Simulation summary

Al-W-Mo compound AlWMo (Imm2), at a pressure of 16 GPa by WC => calculated electronic band gap 0.00 eV
Ti₂Sn₃S₁₀ (titanium tin sulfide) (C2/m), +1.5% [010] uniaxial strain by rev-vdW-DF2 => calculated electronic band gap 0.44 eV
6H-SiC by PBE => calculated electronic band gap 2.03 eV [experiment: band gap 3.0 eV (6H, 300 K, indirect)]
PbSb2O6 (R-3m) by HSE06@PBE => calculated electronic band gap 3.46 eV [experiment: PbSb2O6 (P-31m): optical gap 3.54 eV (taking the edge as indirect, at an unstated temperature, by diffuse reflectance, on a powder)]